{"compound": "Cu2CoAl", "space_group": "#164", "system": "+1.5% uniaxial strain along [0001]", "method": "PET-OMat-S (machine-learned potential)", "ΔE vs. the undeformed cell [meV per atom]": 1.842, "applied uniaxial stress (σ > 0 for tension) [GPa]": 3.108}
{"compound": "PdPt3Si4", "space_group": "Pm", "system": "on the lattice of PdNi3Si4", "method": "revPBE", "DOS within ~0.2 eV of EF [states/eV per atom]": 0.222}
{"compound": "TaNb2P3", "space_group": "Immm", "method": "revPBE", "DOS within ~0.2 eV of EF [states/eV per atom]": 0.660}
{"compound": "cubic BaTiO3", "space_group": "Pm-3m", "system": "at 3 GPa", "lab value": "BaTiO3 (Pm-3m) at ambient pressure: volume = 12.86 Å³/atom (diffraction)", "method": "MACE-MPA-0 (machine-learned potential)", "average volume per atom [Å^3/atom]": 12.9}